DFT results

- BaPdZrS3 in P2_1/m: r2SCAN average partial charge on barium by Bader partitioning 1.46 e, average partial charge on palladium by Bader partitioning -0.11 e, average partial charge on zirconium by Bader partitioning 2.09 e, average partial charge on sulfur by Bader partitioning -1.14 e
- α-titanium silicon carbide: r2SCAN reflectance at 450 nm 49 %, reflectance at 550 nm 51 %, reflectance at 633 nm 52 %, reflectance at 650 nm 53 %
- MnSbS3 in Pnma: HSE06 calculated band-gap energy 0.60 eV
- C15H12F2O2 in P-1: r2SCAN+rVV10 shifted to the HSE06 gap E_onset (direct absorption, α = 1/μm) 4.06 eV, calculated absorption onset relative to the band gap 0.00 eV, E_onset (direct absorption, α = 10/μm) 4.06 eV, absorption coefficient at 589 nm from direct transitions 0.00 per μm, ideal solar cell efficiency for a 0.5 μm thick absorber with direct absorption only 0.0 %
- Sr2CuRuO6 in I4/m: r2SCAN+U ε2^inter(3 eV) 6.4, ε2^inter(5 eV) 5.9
- Ag2GaSn in P2_1/m: r2SCAN density of states at the Fermi energy 0.30 per eV per atom
- Th2Ni17-type Gd2Zn17: r2SCAN heat of formation -0.28 eV per atom
- Pu(IO3)4 in P4_2/n: r2SCAN+rVV10 average volume per atom 14.8 Å³ per atom; vs experimental value: volume = 15.14 Å³/atom (193 K, diffraction)
- Na2ZrS3 in C2/m: r2SCAN shifted to the HSE06 gap refractive index n for 589 nm light polarised normal to (001) 2.46, refractive index nb at 589 nm 2.64, index of refraction for a-polarized light (589 nm) 2.67
- Ca6GaAl in I4/mmm: r2SCAN reflection dip wavelength λ_dip 420 nm, dip reflectivity R_dip 38 %
- ScZr9O20 in P1: r2SCAN μ0M 0.034 T, spin polarization at the Fermi level -78 %
- BaCuZn4 in C2/m: r2SCAN heat of formation -0.12 eV per atom
- Ag3CrF7 in Cmmm: r2SCAN+U ρ × λ (worst axis) 81.9 ×10⁻¹⁶ Ω m², current spin polarization 100 %
- K4BaSi3O9 in Ama2: r2SCAN shifted to the HSE06 gap E_onset (direct absorption, α = 1/μm) 6.66 eV, calculated absorption onset relative to the band gap 0.62 eV, E_onset (direct absorption, α = 10/μm) 7.74 eV, absorption coefficient at 589 nm from direct transitions 0.00 per μm, ideal solar cell efficiency for a 0.5 μm thick absorber with direct absorption only 0.0 %
- Y3MnO7 in C222_1: r2SCAN+U B/G 1.84, longitudinal wave velocity 7.19 km/s, shear wave velocity 4.04 km/s, average speed of sound 4.49 km/s, Debye temperature 575 K, minimum lattice thermal conductivity 1.6 W/(m K)
- Hf2TiSe6 in C2/m: r2SCAN+rVV10 bulk elastic modulus 34 GPa